Simulation summary

Formula	Space group	System	Functional	Remark	Result	measured
orthorhombic ordered Zr0.5Hf0.5N	Pmmn, no. 59	-	PBE	-	longest distance from Zr to its first shell of neighbours 2.311 Å	-
Al3P2As	Imm2	-0.75% uniaxial strain along [001]	PBEsol	-	volume 21.2 Å³/atom	-
TlCl	Fm-3m	+0.75% uniaxial strain along [001]	PET-OMAD-S (machine-learned potential)	-	volume 31.9 Å³/atom	unstrained TlCl (Pm-3m): volume 29.68 Å³/atom (diffraction)
cubic ordered CsTa0.5Nb0.5O3	Fm-3m, no. 225	-	LDA	doubtful: it includes the strain energy of another functional's geometry	formation energy -2.73 eV/atom	-
niobium indium carbide MAX phase	-	+1.5% biaxial strain in the (11-20) plane	WC	-	calculated band gap 0.00 eV	unstrained Nb2InC (P63/mmc): band gap 0 eV (a metal, no gap)
orthorhombic MnS (manganese monosulfide)	Cmc21, no. 36	-1.5% uniaxial strain along [100]	PBEsol	-	net magnetic moment 0.00 μB/atom	-
LaOs3Pb2	P6/mmm	-	PBE	-	volume 21.5 Å³/atom	-
orthorhombic MnO2 (manganese(IV) oxide)	Pnnm, no. 58	+3% uniaxial strain along [001]	MACE-MPA-0 (machine-learned potential)	doubtful	volume 9.9 Å³/atom	unstrained MnO2 (P42/mnm): volume 9.26 Å³/atom (diffraction)
fluorite-type cobalt disilicide	-	+1.2% uniaxial strain along [111]	GFN1-xTB (tight binding)	-	lowest optical phonon at the zone centre (negative if imaginary) 301.9 cm⁻¹	-
orthorhombic CdNiLa	Pnma, no. 62	-	PBE	-	lattice constant a 7.729 Å; lattice constant b 4.088 Å; lattice constant c 16.93 Å	-
rhombohedral ordered SnZr0.5Ti0.5O3	R3m, no. 160	-	LAK	-	hole mass (harmonic mean over directions) 0.775 m_e	-
trigonal GaInNAs	P3m1, no. 156	-	MACE-MPA-0 (machine-learned potential)	-	volume 19.8 Å³/atom	-